1. cubic perovskite SnBaO3: vdW-DF3-opt2 atomic volume 14 Å³ per atom; vs measured: volume = 13.87 Å³/atom (diffraction)
2. K2SO4 [Pnma]: r2SCAN0 calculated E_g 8.6 eV
3. In2SrAs2 [P6_3/mmc]: AM05 enthalpy of formation -0.6 eV per atom
4. monoclinic NaSbS2 [C2/c], on the r2SCAN structure: PBE0 calculated E_g 2.2 eV; vs measured: band gap = 1.73 eV (monoclinic, powder, 300 K, UV-Vis diffuse reflectance)
5. o-SiP, on the r2SCAN+rVV10 structure: B3LYP (remark: it relaxed far from the starting structure) calculated minimum vertical gap between the valence and conduction bands 2.56 eV; vs measured: band gap = 1.71 eV
6. GaBa2Se4 [P2_1/c]: HSE06+D3 calculated minimum vertical gap between the valence and conduction bands 1.90 eV; vs measured: band gap = 1.63 eV (UV/vis/NIR diffuse reflectance)
7. CsCl-type RhGd: DFT (r2SCAN) E_coh 5.50 eV per atom
8. wolframite-type WZnO4: PET-OMATPES (a learned potential that was trained on r2SCAN), at its own relaxed structure and not DFT's atomic volume 11 Å³ per atom; vs measured: volume = 11.03 Å³/atom (diffraction)